First-principles data

RbScS2 (P-3m1)
functional: HSE06
computed band gap: 2.89 eV

trigonal barium silver cadmium arsenide Ba3Ag2Cd2As4 (#164)
functional: HSE06
computed band gap: 0.34 eV

HfZrGeN (P-6m2)
functional: PBEsol
computed band gap: 0.00 eV

alpha-quartz silicon dioxide (#154), ε_biax = +2% in the (0001) plane
functional: DD-PBE0
computed band gap: 10.29 eV
observed: unstrained SiO2 (quartz, P3121): band gap 9.0 eV (approximate)

monoclinic yttrium niobate (#13), pressure: 5 GPa
functional: CAM-B3LYP
computed band gap: 8.23 eV
observed: YNbO4 (C2/c) at ambient pressure: band gap 4.1 eV

tetragonal aluminum nitride (#136), ε_biax = -2% in the (110) plane
functional: B3PW91
computed band gap: 5.79 eV
observed: unstrained AlN (hexagonal): band gap 6.2 eV (300 K, direct)

hexagonal scandium zirconium tin nitride ScZrSnN (#187)
functional: HISS
computed band gap: 0.00 eV

tetragonal strontium rhenium germanide SrReGe (#129)
functional: HSE06
computed band gap: 0.00 eV

cubic intermetallic LiYPtPb (#216), same cell size and shape as LiYPtSn
functional: HSE06
computed band gap: 0.92 eV

tetragonal intermetallic V2Ru3Cu (#123)
functional: r²SCAN+rVV10
computed band gap: 0.00 eV

rhombohedral rubidium lithium phosphide RbLi2P (#166)
functional: r2SCAN
computed band gap: 0.91 eV

trigonal sodium indium titanium fluoride NaInTiF6 (#149)
functional: HISS
computed band gap: 4.52 eV

orthorhombic ruthenium diboride (#59), under +2.25% shear between [001] and [100]
functional: LDA
computed band gap: 0.00 eV
observed: unstrained RuB2 (orthorhombic layered, puckered boron honeycomb, Pmmn): band gap 0 eV (metallic, no gap)

tetragonal intermetallic Mg2RuPtCu4 (#139)
functional: HSE06
computed band gap: 0.00 eV

calcium ferrite-type strontium indate, -3% biaxial strain in (010), no Poisson relaxation
functional: M05
computed band gap: 4.80 eV
observed: unstrained SrIn2O4 (tunnel structure, Pnma): band gap 3.6 eV

hexagonal molybdenum ruthenium aluminum carbide Mo6RuAlC4 (#187), same cell size and shape as Ti6RuAlC4
functional: PBEsol
computed band gap: 0.00 eV

triclinic HgAg2Br2I2 (#1)
functional: HSE06
computed band gap: 2.29 eV

In2AlP2As (Cm), at 1 GPa
functional: HSE06
computed band gap: 1.71 eV

hexagonal Al5C3N (#186), ε_biax = -3% in the (10-10) plane
functional: HSE06
computed band gap: 1.16 eV
observed: unstrained Al5C3N (alloy, P63/mmc): band gap 2.2 eV

monoclinic indium copper gallium oxide In2CuGa3O6 (#12), ε_biax = -3% in the (001) plane
functional: HSE06
computed band gap: 0.00 eV

tetragonal potassium azide (#123), same cell size and shape as RbN3
functional: HSE06@PBE
computed band gap: 4.83 eV

orthorhombic manganese orthostannate (#65)
functional: r2SCAN
computed band gap: 1.37 eV

monoclinic Bi3Pt2Fe2Zr4Sb (#5)
functional: r2SCAN
computed band gap: 1.10 eV

orthorhombic germanium monosulfide (#63)
functional: HISS+SOC
computed band gap: 0.82 eV
observed: GeS (Pnma): band gap 1.65 eV

LiTaPtZn (F-43m)
functional: GW (G0W0 from r²SCAN)
computed band gap: 1.36 eV

rhombohedral Zn6S3Se2Te (#160)
functional: PBE0-1/3
computed band gap: 2.48 eV

trigonal intermetallic NiCu3Ga2 (#164)
functional: HSE06
computed band gap: 0.00 eV

orthorhombic Al5As3Sb2 (#44)
functional: r²SCAN0
computed band gap: 2.25 eV

rhombohedral PbCs2Se2O8 (#166), same cell size and shape as Rb2PbSe2O8
functional: PBEsol
computed band gap: 3.51 eV

tetragonal intermetallic ZnCo3Al2 (#123), same cell size and shape as MgCo3Al2
functional: HSE06
computed band gap: 0.00 eV

hexagonal cadmium selenide, ε_biax = -0.8% in the (11-20) plane
functional: PBEsol
computed band gap: 0.53 eV
observed: unstrained CdSe (wurtzite, P63mc): band gap 1.73 eV (at Γ)

trigonal Ti2TaSiC4 (#156)
functional: PBEsol+DMFT
computed band gap: 0.00 eV